## orthorhombic AlSc2Si(111) surface (Amm2)
r2SCAN results
surface energy σ: 1.32 J m⁻²

## Chevrel-phase Mo6NaSe8
PBEsol results
ΔE_f: -0.62 eV atom⁻¹

## orthorhombic Ge8Ni5Sc9 (Immm)
Meep, on r2SCAN results
ER of the wire-grid polarizer (WGP) at 365 nm: 28.0 dB
transmission of the wire grid at 365 nm: 65 %

## orthorhombic AcIn4Pt2 (Pnma)
r2SCAN results
Fermi velocity (RMS average): 6.25 10⁵ m/s
plasma frequency ω_p along a: 2.46 eV
plasma frequency ω_p along b: 5.51 eV
plasma frequency along the c axis: 3.12 eV

## orthorhombic PdSbZr (Pnma)
PBEsol results
volumetric mass density: 9.21 g/cc
signed distance to the hull of all other phases (positive above): -11 meV atom⁻¹
Fermi-level density of states: 0.46 per eV per atom

## huntite-type yttrium gallium borate
DD-r2SCANH with spin-orbit coupling results
calculated band gap: 8.45 eV

## monoclinic GeN4SnZn2 (Pc)
HSE06 results
calculated band gap: 2.18 eV

## monoclinic Hg5Nd4Rh2(100) surface (P2/m)
r2SCAN results
surface energy σ: 0.74 J m⁻²

## orthorhombic lanthanum borate
r2SCAN results
lattice contribution to the thermal conductivity at 300 K, maximized over direction (Boltzmann equation, r2SCAN functional): 4.15 W/(m·K)

## hexagonal Co3Ga2La(20-21) surface (P6/mmm)
r2SCAN results
electron work function: 3.81 eV

## full-Heusler Co2MnSn
r2SCAN+rVV10 results
ΔE_f: -0.16 eV atom⁻¹
observed: formation enthalpy = -62.41 kJ/mol (powder, 298 K, high-temperature direct synthesis calorimetry)

## monoclinic HgSe3Zn2 (Cc)
HSE06 results
calculated band gap: 1.43 eV